[MACE-MPA-0 (machine-learned potential)] In3AlPSb3 (R3m): formation energy = -0.14 eV per atom
[r²SCAN+D3(BJ)] Br1 Ga1 I2 (P-1, No. 2), at 2 GPa (remark: without LO-TO splitting): highest zone-center phonon = 300 cm⁻¹
[r²SCAN] Mg2Zn3CdSe6 (P1): bulk modulus = 57 GPa
[r²SCAN] VSb2 (I4/mcm), -3% biaxial strain in the (110) plane (remark: without LO-TO splitting): highest zone-center phonon = 280 cm⁻¹
[GGA-PBEsol] Ge1 O6 Sc2 Zn1 (R-3, No. 148) (remark: doubtful): hole mass (harmonic mean over directions) = 3.543 m_e
[GGA-PBEsol] La1 Lu3 O6 (Pmn21, No. 31), +2% biaxial strain in the (100) plane: energy relative to the unstrained cell = 8.615 meV/atom, mean in-plane stress, positive in tension = 5.338 GPa
[HSE] Ge1 Mg2 O4 (Imma, No. 74), +1% uniaxial strain along [001]: computed band gap = 4.95 eV; vs experiment: Ge1 Mg2 O4 (spinel, Fd-3m): optical gap 5.1 eV (film, spectroscopic ellipsometry)
[GGA-PBEsol] CaSr3S4 (P4/mmm), -1.5% biaxial strain in the (100) plane: energy relative to the unstrained cell = 4.140 meV/atom, mean in-plane stress, positive in tension = -1.765 GPa
[MACE-MPA-0 (machine-learned potential)] Ga2 O5 Zn2 (R3m, No. 160): formation energy = -1.77 eV per atom
[HSE] NaAgCdGeSe4 (I-4), +0.5% uniaxial strain along [100] (remark: without LO-TO splitting): highest zone-center phonon = 280 cm⁻¹
[DSH] In1 N8 Sc7 (Cmmm, No. 65): computed smallest direct gap = 1.736 eV
[HSE] Ba1 Ge2 Rh3 (P6/mmm, No. 191) (remark: doubtful: differences from other cells or methods may come from unequal k-meshes, smearings or other settings): density of states within about 0.2 eV of the Fermi level = 0.267 states/eV per atom
[mBEEF] Ir1 Mg1 Sb1 (F-43m, No. 216): formation energy = -0.49 eV per atom
[r²SCAN] L11 PtPd: lattice constant a = 2.765 Å, lattice constant c = 13.64 Å, density = 16.63 g/cm³, mean distance to the nearest neighbour = 2.765 Å, shortest distance from Pt to another atom = 2.765 Å
[r²SCAN] Ir2 Pt1 (Immm, No. 71): bulk modulus = 340 GPa
[r²SCAN+rVV10] S3 Se1 Sn1 V1 (P3m1, No. 156): largest spin moment on one atom = 1.319 μB
[HSE] Cu3AsS4 (I-42m) (remark: doubtful): computed band gap = 1.19 eV; vs experiment: band gap 1.2 eV
[r²SCAN] Ca4 Cl5 P1 (C2/m, No. 12) (remark: doubtful): hole mass (harmonic mean over directions) = 0.875 m_e
[GGA-PBEsol] Nb1 Si6 Ti1 V1 (Fmm2, No. 42) (remark: without LO-TO splitting): highest zone-center phonon = 364 cm⁻¹
[LDA] Cu2Sb-type MnAlGe, at 5 GPa: density of states within about 0.2 eV of the Fermi level = 0.577 states/eV per atom, spin polarisation near the Fermi level = -26.72 %, largest spin moment on one atom = 1.933 μB; vs experiment: MnAlGe (P4/nmm) at ambient pressure: ordered moment 1.4 μB (powder, for Mn, neutron diffraction)
[r²SCAN+rVV10] Ti2Pd2GeSi (R3m): computed band gap = 0.80 eV
[TM] C2 Ge1 Si1 Ta4 (P-6m2, No. 187): formation energy = -0.62 eV per atom
[PET-OMat-S (machine-learned potential)] Co1 Cu5 (P4/mmm, No. 123), +1.5% uniaxial strain along [001]: lowest optical phonon at the zone centre (negative if imaginary) = 82.29 cm⁻¹
[r²SCAN+D4] Ag1 In1 Mg2 S4 (I-42m, No. 121): hole mass (harmonic mean over directions) = 0.637 m_e